Calculated properties

At the r2SCAN meta-GGA level, S2SeZn3 (Imm2) shows a volume of 20.6 Å³ per atom.
According to r²SCAN+rVV10, zirconium monosulfide (P4/nmm) has a volume of 17.8 Å³ per atom. In the lab, it shows a volume of 19.88 Å³/atom (diffraction).
At the r²SCAN+U level, CrCuF6K2 (Fm-3m) shows a volume of 13.6 Å³ per atom.
According to r²SCAN+U, Zn2Fe3RhO8 (Cm) has a volume of 10.8 Å³ per atom.
According to r2SCAN meta-GGA, Sn7Nb12O44 (P-1) has a volume of 12.2 Å³ per atom.
According to r2SCAN meta-GGA, cadmium germanium diarsenide (Pmc21) has a volume of 25.4 Å³ per atom.
At the r²SCANh level, BeH4Rb2 (Pnma) shows a volume of 16.5 Å³ per atom.
According to HSEsol, AgPb2Nb3O10 (Cm) has a volume of 13.7 Å³ per atom.
At the r2SCAN meta-GGA level, HfO3V (R-3) shows a volume of 11.7 Å³ per atom.
At the r2SCAN meta-GGA level, In2NSr4 (I41/amd) shows a volume of 30.0 Å³ per atom.
At the DFT-LDA level, Y27Ge53 (C2) shows a volume of 20.6 Å³ per atom.
According to r2SCAN meta-GGA, B3LaN4 (P-62c) has a volume of 9.2 Å³ per atom.
At the HSE06+D3 level, PSeSi (Pnna) shows a volume of 21.6 Å³ per atom.
At the r2SCAN meta-GGA level, AgCaHgO4Y (P2/m) shows a volume of 16.7 Å³ per atom.
At the DFT (PBEsol) level, AgBi2O6 (P42/mnm) shows a volume of 13.7 Å³ per atom.
According to r2SCAN meta-GGA, coesite (SiO2) (C2/c) has a volume of 11.4 Å³ per atom. In experiments on it, the volume is 11.39 Å³/atom (diffraction).